r²SCAN+rVV10 gives BNH$_{3}$F$_{3}$ [Cm] a volume of 8.2 Å³ per atom. Experimentally, BNH3F3 (Pbca) has a volume of 9.33 Å³/atom (diffraction).